| Formula | Symmetry | System | Method | Result | experiment |
|---|---|---|---|---|---|
| LiBeAs | P4/nmm | - | HSEsol | magnetization M 0.00 μB/atom | - |
| copper niobium selenide | I-42m | - | vdW-DF-cx | E_form -0.39 eV per atom | - |
| WO3 | P21/c | - | r2SCAN+rVV10 | density 7.56 g/cm³; energy relative to the most stable decomposition products -69 meV per atom; cohesive energy per atom 6.57 eV per atom | WO3 (triclinic, P-1): density = 7.16 g/cm³, cohesive energy = 6.3084 eV per atom (0 K) |
| potassium chromium sulfide (K₃Cr₄S₈) | R-3m | - | GGA-PBE | E_form -0.77 eV per atom | - |
| MnBO3 | R-3 | - | r2SCAN+U+rVV10 | theoretical minimum direct band gap 0.93 eV | - |
| iron dioxide | P-31m | - | r2SCAN+U | magnetization M 0.00 μB/atom | - |
| copper rhodium selenide (CuRhSe₂) | P-3m1 | - | HSE | theoretical bandgap energy 0.10 eV | - |
| kagome Sn₂Fe₃ | R-3m | - | r²SCAN | bulk modulus B 82 GPa | - |
| yttrium mercury germanide (Y₂HgGe₂) | P4/mbm | - | r²SCAN | magnetization M 0.00 μB/atom | - |
| thallium silver scandium fluoride (Tl₂AgScF₆) | Fm-3m | - | r²SCAN | density 6.58 g/cm³ | - |
| In₂SrPo₄ | Cccm | - | r²SCAN | E_form -0.72 eV per atom | - |
| tantalum nickel germanide (Ta₅Ni₂Ge₃) | P2₁/m | - | r²SCAN | average volume per atom 15.4 Å3/atom | - |
| Co₂PO₄F | I4₁/amd | - | r2SCAN+U | E_form -2.11 eV per atom | - |
| barium cobalt hydride (Ba₂CoH₅) | I4mm | - | HSE | theoretical minimum direct band gap 0.41 eV | - |
| EuB₂O₃F₂ | P6₃cm | - | r2SCAN+U, with Eu²⁺ and U = 5 eV | lowest-lying empty 4f level position calculated with r2SCAN + Hubbard U 13.7 eV; uppermost filled 4f level position calculated with r2SCAN + Hubbard U 2.7 eV | - |
| Rh-Pd-Hg-Pb compound Rh₄Pd₂Hg₇Pb₅ | Cm | - | the learned potential PET-MAD, at its own relaxed structure and not DFT's | relaxed volume (MLIP only) 21.69 Å3/atom; E_form (relaxed and evaluated with an ML potential) -0.110 eV per atom; energy above hull after MLIP-only relaxation 35 meV per atom | - |
| LiBC₃ | Fmmm | - | r²SCAN | average volume per atom 8.6 Å3/atom | - |
| Bi₂Pb₂O₄Te | C2/m | - | HSE | theoretical bandgap energy 1.36 eV | - |
| maslovite (PtBiTe) | - | - | r²SCAN | density 11.62 g/cm³; energy relative to the most stable decomposition products -9 meV per atom; cohesive energy per atom 3.78 eV per atom; electronic density of states at the Fermi level N(EF) 0.47 per eV per atom | PtBiTe (maslovite, Pa-3): density = 11.81 g/cm³ (calculated from X-ray cell) |
| Cs2PbHgCl6 | P21/m | - | r2SCAN+rVV10 | theoretical bandgap energy 3.19 eV | - |
| CaHAsO₄·2H₂O | Cc | - | r2SCAN+rVV10 | E_form -1.60 eV per atom | - |
| spinel iron cobaltite | - | - | r²SCAN | magnetization M 0.00 μB/atom | saturation moment per atom = 0.143 μB (spinel) |
| Co5S6 | R-3 | - | r²SCAN | highest magnetic moment on any atom 2.12 Bohr magnetons; saturation magnetization 0.08 T; unsigned degree of spin polarisation at EF 6 %; energy advantage of parallel spin alignment over the best alternative arrangement -86.4 meV per magnetic atom | - |
| sodium vanadium oxide (Na₃V₃O₈) | P-3m1 | - | r2SCAN+U | highest magnetic moment on any atom 1.44 Bohr magnetons; saturation magnetization 0.00 T; energy advantage of parallel spin alignment over the best alternative arrangement -8 meV per magnetic atom | - |
| lutetium tellurate | P312 | - | HSE | theoretical minimum direct band gap 4.60 eV; density 8.04 g/cm³ | - |
| silica | Ama2 | - | r²SCAN | theoretical minimum direct band gap 6.41 eV | SiO2 (P42/mnm): optical gap = 8.75 eV (single crystal, 290 K, optical absorption threshold) |
| sodium vanadium oxide (Na₃V₅O₁₂) | C2/c | - | r²SCAN | density 3.21 g/cm³; energy relative to the most stable decomposition products 34 meV per atom; cohesive energy per atom 5.57 eV per atom | - |
| triiron aluminide | Pm-3n | - | GGA-PBE | magnetization M 1.61 μB/atom | Fe3Al (Fm-3m): saturation moment per atom = 1.3 μB |
| TiV2O5 | C2/c | - | GGA-PBE | E_form -2.53 eV per atom | - |
| rutile CrO2 | P42/mnm | bands: r2scan | r²SCAN | bandwidth W of the frontier d states 5.98 eV; maximum hopping amplitude t_max of the frontier d bands 0.514 eV; effective lattice dimensionality set by the strong intersite hopping amplitudes 3; energy spread of the frontier d-orbital levels 3.19 eV | - |
| barium iron ruthenium oxide (Ba₂FeRuO₆) | Fm-3m | - | r2SCAN+U | highest magnetic moment on any atom 3.94 Bohr magnetons; saturation magnetization 0.00 T; energy advantage of parallel spin alignment over the best alternative arrangement -60.4 meV per magnetic atom | - |
| Rb2CuAuSe4 | P42/mnm | - | r²SCAN | average volume per atom 29.1 Å3/atom | - |